Calculated properties

Compound; Space group; System; Theory; Remark; Result; measured
GaV2C MAX phase; -; +1.2% axial strain in the [11-20] direction; LDA; -; atomic volume 11.4 Å3/atom; -
Mg4BiSbAs2O12; Amm2; -; PBEsol; -; atomic volume 13.0 Å3/atom; -
LiKTe; No. 187; -; WC; doubtful; hole conductivity effective mass (directional harmonic mean) 1.335 m_0; -
Al2Mo3W3C4; No. 156; -; PET-MAD-S 1.6 (machine-learned potential); -; E_form -0.02 eV/atom; -
AgCaSi3; No. 107; -; HSE06; -; atomic volume 18.8 Å3/atom; -
Ta3TiV2C6; P4mm; -; OFR2; -; atomic volume 10.3 Å3/atom; -
Ca2SeF2; No. 139; -; LDA; -; atomic volume 16.5 Å3/atom; -
GaIrHf; No. 216; with the lattice vectors of HfIrSn; LAK; -; "near-Fermi-level density of states (DOS, window half-width ≈ 0.2 eV) 1.534 states/eV per atom; mean Fermi velocity ⟨vF⟩ 2.324 10⁵ m/s"; -
NaCl-type indium monoselenide; -; biaxially strained by +1.5% in the (001) plane; r²SCAN; doubtful: the k-mesh, or the interpolation on it, may be too coarse; atomic volume 25.5 Å3/atom; -
BaO; P63/mmc; -; PET-OMAD-S+D3(BJ) (machine-learned potential); -; "lowest zone-centre optic mode frequency (negative when imaginary) 68.64 cm^-1; directionally averaged lattice thermal conductivity κL at 300 K 5.891 W/m·K; 300 K lattice thermal conductivity (LTC) transverse to the c axis 5.389 W/m·K; lattice contribution to the c-axis thermal conductivity at 300 K 6.893 W/m·K; mean phonon thermal conductivity κph at 300 K, excluding phonon-isotope scattering 5.905 W/m·K"; BaO (Fm-3m): thermal conductivity = 3 W/(m K) (ceramic, 298 K), thermal conductivity = 3 W/(m K) (300 K, experimental value quoted from Landolt-Börnstein)
Mg2Hg2Se3Te; No. 115; biaxially strained by +1.6% in the (100) plane, cell otherwise fixed; r²SCAN; -; calculated bandgap energy 0.48 eV; -
GaZn2Rh6Hf3; No. 71; under 5 GPa; r²SCAN; -; atomic volume 14.8 Å3/atom; -
AlCu2Pt; No. 123; -; BEEF-vdW; -; near-Fermi-level density of states (DOS, window half-width ≈ 0.4 eV) 0.362 states/eV per atom; -
Pt2CuLi; Fm-3m; -; BEEF-vdW; -; atomic volume 13.8 Å3/atom; -
KGdPo2; P63/mmc; -; r²SCAN; -; magnetic moment per atom 1.75 Bohr magnetons per atom; -
NiMg5; No. 123; -; HSE06; without LO-TO splitting; highest Γ-point phonon frequency 284 cm^-1; -
Ga7InSe6S2; No. 156; -; PET-OMAD-S+D3(BJ) (machine-learned potential); -; lowest zone-centre optic mode frequency (negative when imaginary) 16.58 cm^-1; -
B3As2Sb; No. 119; biaxially strained by +2% in the (001) plane, cell otherwise fixed; PBEsol; -; "E_strain 10.90 meV/atom; ⟨σ∥⟩ (tension positive) 5.629 GPa"; -
Na4OCl2; No. 139; -; PBEsol; -; bulk elastic modulus 30 GPa; -
AlGaSc2N4; No. 156; -; HSE06; -; "a 3.323 Å; unit-cell edge length c 10.51 Å; volumetric mass density 4.009 g/cm³; mean distance to the closest neighbouring atom 1.974 Å"; -
Al2AsSb; No. 25; -; r²SCAN; -; bulk elastic modulus 64 GPa; -
ScTi2RuN; I4/mcm; -; SevenNet-0 (machine-learned potential); -; atomic volume 14.8 Å3/atom; -
Sn2Ge4Se2TeS3; No. 8; -; MACE-MPA-0 (machine-learned potential); -; bulk elastic modulus 31 GPa; -
zinc-blende silicon carbide; -; biaxially strained by +0.5% in the (111) plane; GFN1-xTB (tight binding); -; lowest zone-centre optic mode frequency (negative when imaginary) 675.9 cm^-1; -